Calculated properties

orthorhombic Cs8AgAuBr6 (space group Immm)
functional: DFT (PBEsol)
cell volume per atom: 47.1 Å³ per atom

BaGe2 (space group P6/mmm)
functional: DFT (PBEsol)
cell volume per atom: 27.4 Å³ per atom
measured: BaGe2 (I41/amd): volume 27.76 Å³/atom (diffraction)